First-principles data

With rigid-ion Morse (force field), we obtain for CaBaGe2O6 [P4/mmm, no. 123] a shear modulus (Hill average) of 102.8 GPa, a Young's modulus (Hill average) of 262.8 GPa, an elastic constant C11 of 279.6 GPa, an elastic constant C12 of 171.2 GPa, an elastic constant C13 of 155.0 GPa and an elastic constant C33 of 261.2 GPa.

Calculations on In4Pt4Eu [P63/mmc, no. 194] with PBE+U yield an energy of formation of -0.55 eV/atom.

With DFT (r2SCAN), we obtain for PbHfBa2O6 [P4/mmm, no. 123] a density of 8.304 g/cm³, a mean distance to the nearest neighbour of 2.271 Å, a lattice constant a of 4.232 Å, a lattice constant c of 8.445 Å and a mean distance from the Hf site to its 4 nearest neighbours of 2.086 Å.

Calculations on beta-quartz SiO2 ((11-20)-plane biaxial strain: +2%) with DFT (r2SCAN) (remark: doubtful) yield a hole mass (harmonic mean over directions) of 2.633 m_e and an energy relative to the unstrained cell of 7.325 meV/atom.

Calculations on Ni4GeSi3 [Pm, no. 6] ((001)-plane biaxial strain: +1%) with PET-OMat-S (machine-learned potential) yield a volume of 12.6 Å³/atom.

With DFT-PBE, we obtain for InGa3N4 [C2/m, no. 12] (at the lattice parameters of Sc3InN4) a mean distance to the nearest neighbour of 2.061 Å and a mean distance from the Ga site to its 6 nearest neighbours of 2.278 Å.

Calculations on BiSbO4 [Cmmm] (+1.6% uniaxial strain along [001]) with PBE+D3 yield a volume of 15.0 Å³/atom. When unstrained BiSbO4 (C2/c) is measured, the volume is 12.86 Å³/atom (293 K, diffraction).

Calculations on TaNbN [P3m1] with DFT (LDA) yield a density of states within about 0.2 eV of the Fermi level of 0.398 states/eV per atom and a mean Fermi velocity of 6.261 10⁵ m/s.

With DFT-PBE, we obtain for PbGeO2 [P4/nmm] (on the lattice of SnGeO2) a calculated band gap of 1.05 eV.

Calculations on VTiO4 [Cmmm, no. 65] with SevenNet-0 (machine-learned potential) yield an energy relative to the Pmn21 structure of 0.55 meV/atom.

Calculations on a sheet of HfSnSe2Te2 (on the lattice of HfTiSe2Te2) with DFT-PBEsol (remark: doubtful) yield a work function of 4.78 eV.

Calculations on RbScTiO4 [I4mm] with MACE-MPA-0 (machine-learned potential) yield an energy of formation of -2.80 eV/atom.

With PET-OMat-S (machine-learned potential), we obtain for Ga5In5NiLa2 [I-4m2, no. 119] an energy of formation of -0.30 eV/atom.

With DFT-PBE, we obtain for MgZnGa4O8 [F-43m] (+2.4% biaxial strain in the (110) plane, other dimensions held) a mean electron mass of 0.23 m_e.

With DFT-PBEsol, we obtain for a two-dimensional crystal of ZrPI (biaxial in-plane strain ε = +1%) a hole mass (harmonic mean over directions) of 0.341 m_e, an energy relative to the unstrained cell of 1.695 meV/atom and a mean in-plane stress, positive in tension of 0.654 N/m.

With MACE-MPA-0 (machine-learned potential), we obtain for AlScO3 [P4/mbm, no. 127] (remark: without LO-TO splitting) a top optical phonon of 852 cm-1.

With DFT-PBEsol, we obtain for Ba2HfZrO6 [P4/mmm] (-1% uniaxial strain along [110]) (remark: without LO-TO splitting) a top optical phonon of 729 cm-1.

Calculations on Ni4SiGe3 [Pm, no. 6] with DFT-PBEsol yield a volume of 12.8 Å³/atom.

With PBE+U, we obtain for Mo2CoNa2O8 [P-1, no. 2] a net moment of 0.00 μB/atom.

With MS2, we obtain for HgCdSSe [Pmm2, no. 25] an energy of formation of -0.36 eV/atom.

With r2SCAN+rVV10, we obtain for ZnMgO2 [P3m1, no. 156] a volume of 11.7 Å³/atom.

Calculations on CaSrPI [Pmm2, no. 25] (1.5 GPa) with GW (G₀W₀@PBEsol) yield a calculated band gap of 1.80 eV.

With DFT (r2SCAN), we obtain for a two-dimensional crystal of SnSb2Se2Te2 (+3.2% uniaxial strain along the shortest lattice vector) (remark: doubtful) an ionization energy of 4.70 eV.

With DFT-PBEsol, we obtain for a two-dimensional crystal of HfSe2 an electron affinity of 5.02 eV.

With r2SCAN+D3(BJ), we obtain for MoWNb2Se8 [Pmm2, no. 25] ((010)-plane biaxial strain: +1%) a volume of 21.6 Å³/atom.

With DFT-PBEsol, we obtain for Pt3Ge2 [Cmcm, no. 63] a density of states within about 0.2 eV of the Fermi level of 0.399 states/eV per atom.

With DFT-PBEsol, we obtain for ZrGe2SiO8 [C2] a volume of 16.9 Å³/atom.

Calculations on VBiPb2O6 [P4/mmm, no. 123] (3 GPa) with hybrid DFT (HSE06) (remark: not the ground state) yield a net moment of 0.11 μB/atom.

With DFT-PBE, we obtain for GeSi5N8 [I-4, no. 82] ((100)-plane biaxial strain: +2.25%) a volume of 10.3 Å³/atom.

Calculations on LuKS2 [R-3m, no. 166] with revTPSS yield a volume of 22.7 Å³/atom. In experiments on it, the volume is 24.61 Å³/atom (301 K, diffraction).

Calculations on SnRuSr2O6 [I4/m, no. 87] (+1% [001] uniaxial strain) with DFT-PBEsol yield a lattice constant a of 5.562 Å, a lattice constant c of 8.188 Å, a density of 6.437 g/cm³, a mean distance to the nearest neighbour of 2.109 Å, a shortest distance from Sn to its first shell of neighbours of 2.045 Å and a longest distance from Sn to its first shell of neighbours of 2.094 Å.

Calculations on LaCa2SiP [P4mm, no. 99] with SevenNet-0 (machine-learned potential) yield an energy of formation of -0.34 eV/atom.